Computed values

Calculations on OsB2 (space group P63/mmc) with HSE06+D3 yield a formation enthalpy of -0.3 eV per atom.
Calculations on CeCo12B6 (space group R-3m, #166) with r2SCAN yield a formation enthalpy of -0.3 eV per atom.
Calculations on KScSeS (space group R3m, #160) with r²SCAN+rVV10 yield a formation enthalpy of -2.0 eV per atom.
Calculations on In3Se3Cl (space group P3m1, #156) with HSE06+D3 yield a formation enthalpy of -0.7 eV per atom.
Calculations on NaInTeSe (space group I212121, #24) with r2SCAN yield a formation enthalpy of -0.9 eV per atom.
With r2SCAN, we obtain for B3AsS6 (space group Pa-3) a formation enthalpy of -0.4 eV per atom.
With r²SCAN+rVV10, we obtain for Li5Hg3 (space group R-3m, #166) a formation enthalpy of -0.3 eV per atom.
Calculations on CsAuS (space group Cmcm, #63) with vdW-DF-cx yield a formation enthalpy of -0.8 eV per atom.
With r2SCAN, we obtain for Cs13S2 (space group R-3, #148) a formation enthalpy of -0.4 eV per atom.
Calculations on YNi2Zn3 (space group P6/mmm, #191) with PBEsol yield a formation enthalpy of -0.4 eV per atom.
Calculations on Na2SbAsSe4 (space group P1, #1) with r²SCAN+rVV10 yield a formation enthalpy of -0.7 eV per atom.
Calculations on silica (space group I-42d, #122) with r2SCAN yield a formation enthalpy of -3.0 eV per atom. When SiO2 (phase not stated) is measured, the formation enthalpy is -911 kJ/mol (298 K, crystalline).
Calculations on ScZrH3 (space group R-3m, #166) with r2SCAN yield a formation enthalpy of -0.6 eV per atom.
Calculations on ZrBe2 (space group P6/mmm, #191) with r2SCAN yield a formation enthalpy of -0.2 eV per atom.
With HSE06, we obtain for KAlTe2 (space group I-42d, #122) a formation enthalpy of -0.9 eV per atom.
With r²SCAN+rVV10, we obtain for ferroelectric lithium tantalate (space group R3c, #161) a formation enthalpy of -3.0 eV per atom. In experiments on it, the formation enthalpy is -1416 kJ/mol (rhombohedral, powder, 298 K, oxide melt solution calorimetry with thermochemical cycle).
With r2SCAN, we obtain for AcPaC2 (space group R-3m, #166) a formation enthalpy of -0.2 eV per atom.
With r²SCAN+U, we obtain for Li2MoF4 (space group C2/m, #12) a formation enthalpy of -2.7 eV per atom.
With r²SCAN+rVV10, we obtain for Tl4(HAsO4)2·H2O (space group C2, #5) a formation enthalpy of -1.1 eV per atom.
Calculations on Ta2Ru3RhB4 (space group P1, #1) with PBE yield a formation enthalpy of -0.5 eV per atom.
Calculations on ordered Cs0.4K1.6UO4 (space group C2/m, #12) (NSP calculation) with r²SCAN+rVV10 yield a formation enthalpy of -2.9 eV per atom.
Calculations on Y2Os2I (space group P-6m2, #187) with r²SCAN+rVV10 yield a formation enthalpy of -0.6 eV per atom.
Calculations on AuGaPo2 (space group I-42d, #122) with r²SCAN+rVV10 yield a formation enthalpy of 0.0 eV per atom.
With r2SCAN, we obtain for BaSrNb2O7 (space group Cmc21, #36) a formation enthalpy of -3.2 eV per atom.